r²SCANh+SOC predicts that RbAgSb2S4 [C2, no. 5] (using the RbKSb2S4 cell parameters) (remark: doubtful: a control may not isolate what it is meant to, or may not be quite as described) has a calculated smallest direct gap of 2.336 eV. DFT-PBEsol predicts that Ca4N2HI [R-3m, no. 166] has a calculated smallest direct gap of 2.228 eV. mTASK predicts that ZrPbO4 [Cmmm, no. 65] has a calculated smallest direct gap of 2.004 eV. DFT-PBEsol gives CsK2Au3Br6 [C2/m, no. 12] a calculated smallest direct gap of 3.244 eV. DFT-HSE06 gives Pb3ZnSe4 [I-42m] a calculated smallest direct gap of 1.226 eV and a hole mass (harmonic mean over directions) of 0.502 m_e. In experiments on AgInTe2 (I-42d), the smallest direct gap is 1.12 eV (300 K, absorption). evGW0@r²SCAN gives silver indium telluride (AgInTe2) [I-42m, no. 121] a calculated smallest direct gap of 1.974 eV. TM gives Fr2AgScBr2Cl4 [I4/mmm, no. 139] a calculated smallest direct gap of 3.092 eV. MN15 predicts that Cd4Zn4S7Se [P3m1, no. 156] (using the Mg4Zn4S7Se cell parameters) has a calculated smallest direct gap of 3.297 eV. HSE06@PBE predicts that B1 cesium fluoride ((001) in-plane biaxial strain of +2.25%, no out-of-plane cell relaxation) has a calculated smallest direct gap of 7.572 eV. DFT-PBEsol gives CsMgAgS2 [Cmme] a calculated smallest direct gap of 2.237 eV. DFT-HSE06 predicts that Ga3BP4 [R3m, no. 160] has a calculated smallest direct gap of 1.579 eV. When unstrained WS2 (P63/mmc) is measured, the smallest direct gap is 2.0 eV (300 K, A exciton transition energy, exciton binding not added). LC-ωPBE gives 2H-WS2 [P63/mmc] (+2% uniaxial strain along [11-20]) a calculated smallest direct gap of 5.900 eV. DFT-HSE06 predicts that scandium tantalate (ScTaO4) [C2/c, no. 15] (-3.6% biaxial strain parallel to (001)) has a calculated smallest direct gap of 5.501 eV, an energy relative to the unstrained cell of 23.77 meV/atom and a mean in-plane stress, positive in tension of -10.40 GPa. WC predicts that SrCaNI [P-3m1] has a calculated smallest direct gap of 2.060 eV. DFT-HSE06 gives Mg3GeSe4 [I-42m, no. 121] (using the Mg3SnSe4 cell parameters) a calculated smallest direct gap of 2.635 eV. evGW0@r²SCAN gives BaScLiSSe2 [Cmcm, no. 63] (+2% biaxial strain parallel to (100)) a calculated smallest direct gap of 3.208 eV. Measurements on Ca2V2O7 (P-1) find a band gap of 2.67 eV (powder, UV-visible absorption edge). DFT-HSE06 gives calcium pyrovanadate (Ca2V2O7) [C2/m, no. 12] a calculated smallest direct gap of 4.884 eV. DFT-HSE06 predicts that InGaAlP3 [C2221] has a calculated smallest direct gap of 2.314 eV. DFT-HSE06 gives KBeP [P63/mmc] a calculated smallest direct gap of 2.003 eV. PBEsol+SOC predicts that HfThCl8 [I-4m2] has a calculated smallest direct gap of 3.192 eV. vdW-DF-cx predicts that Hf2SnS4Se2 [P-3m1, no. 164] (+1.8% [0001]/[1-100] shear strain) has a calculated smallest direct gap of 0.812 eV. TASK gives Cs3RbAg2Bi2 [Pm, no. 6] a calculated smallest direct gap of 2.132 eV. DD-r²SCANH predicts that Na2LaBiS4 [P2/m] (+1% uniaxial strain along [100]) has a calculated smallest direct gap of 3.313 eV. DD-r²SCANH gives BiGaO3 [R-3, no. 148] a calculated smallest direct gap of 5.051 eV. DFT-HSE06 predicts that Zn3SeTe2 [P-4m2, no. 115] has a calculated smallest direct gap of 1.991 eV. r²SCANh gives RbAuSe [Cmcm, no. 63] a calculated smallest direct gap of 2.998 eV. Experiment gives Ga3AlN4 (alloy, P63mc) a band gap of 3.95 eV (film, 106 nm, 300 K, spectroscopic ellipsometry). mBJ predicts that Ga3AlN4 [I-42m, no. 121] (uniaxial ε_[001] = -4.5%, ε_⊥ = 0) has a calculated smallest direct gap of 3.639 eV. DFT-HSE06 predicts that SrZnSbH [P3m1, no. 156] has a calculated smallest direct gap of 2.190 eV and a hole mass (harmonic mean over directions) of 0.191 m_e. HSE12 predicts that Mg3Cd2O5 [I4/mmm, no. 139] has a calculated smallest direct gap of 3.393 eV. DFT-HSE06 predicts that Ag2Sc2S3Se [C2, no. 5] ((001) in-plane biaxial strain of +2%, no out-of-plane cell relaxation) has a calculated smallest direct gap of 3.123 eV. B3LYP predicts that Li2CuP [F-43m, no. 216] has a calculated smallest direct gap of 2.818 eV. DFT-HSE06 gives chalcopyrite beryllium silicon nitride [I-42d, no. 122] (-1% biaxial strain parallel to (110)) a calculated smallest direct gap of 4.812 eV.